Computed values

| formula | symmetry | case | functional | result | experiment |
|---|---|---|---|---|---|
| portlandite calcium dihydroxide | - | - | r2SCAN+rVV10 | V/N 10 Å³/atom | volume = 11.04 Å³/atom (diffraction) |
| tetragonal HfCuGe2 | #129 | - | PBEsol + spin-orbit coupling | plasma frequency along the a axis 5.1 eV; plasma frequency ω_p along c 3.8 eV | - |
| orthorhombic barium metatitanate | #20 | electron carriers | HSE06 + spin-orbit coupling | 600 K Seebeck coefficient when doped to 1e+18 carriers per cubic centimeter -558 μV K⁻¹; 600 K Seebeck coefficient when doped to 1e+19 carriers per cubic centimeter -361 μV K⁻¹; 600 K Seebeck coefficient when doped to 1e+20 carriers per cubic centimeter -177 μV K⁻¹; 600 K Seebeck coefficient when doped to 1e+21 carriers per cubic centimeter -92 μV K⁻¹ | - |
| ZrSe3 | Cmcm | electrons | HSE06 + spin-orbit coupling | 900 K Seebeck coefficient when doped to 1e+18 carriers per cubic centimeter -532 μV K⁻¹; 900 K Seebeck coefficient when doped to 1e+19 carriers per cubic centimeter -475 μV K⁻¹; 900 K Seebeck coefficient when doped to 1e+20 carriers per cubic centimeter -282 μV K⁻¹; 900 K Seebeck coefficient when doped to 1e+21 carriers per cubic centimeter -120 μV K⁻¹ | - |
| monoclinic Ag2HgSiTeS3 | #8 | - | HSE06 + spin-orbit coupling | undoped Seebeck coefficient at 600 K -522 μV K⁻¹; undoped Seebeck coefficient at 900 K -356 μV K⁻¹ | - |
| rock-salt sodium fluoride | - | - | r2SCAN | maximum phonon frequency 420 cm⁻¹; highest longitudinal-optic mode frequency at the Brillouin zone centre 420 cm⁻¹; average phonon frequency ⟨ω⟩ 232 cm⁻¹; Debye temperature Θ_D based on the mean phonon frequency ⟨ω⟩ 446 K; largest phonon DOS gap 0 cm⁻¹; ZPVE 43.2 meV atom⁻¹ | zone-centre LO phonon = 418 cm⁻¹ (cubic), Debye temperature = 474.5 K (NaCl structure, from elastic constants) |
| tetragonal MgAl2Se4 | #121 | at 600 K | r2SCAN+rVV10 | a-axis phonon thermal conductivity κ_ph 7.0 W/mK; lattice thermal conductivity along the b axis 7.0 W/mK; c-axis lattice thermal conductivity 3.3 W/mK | - |
| orthorhombic AgInSnS4 | #74 | - | r2SCAN | square root of the a-axis mean-square displacement of Ag at 298 K 0.123 Å; √⟨u_b²⟩ of Ag at 298 K 0.150 Å; root-mean-square displacement of silver along the c axis at 298 K 0.134 Å; square root of the a-axis mean-square displacement of In at 298 K 0.112 Å; √⟨u_b²⟩ of In at 298 K 0.102 Å; root-mean-square displacement of indium along the c axis at 298 K 0.111 Å | - |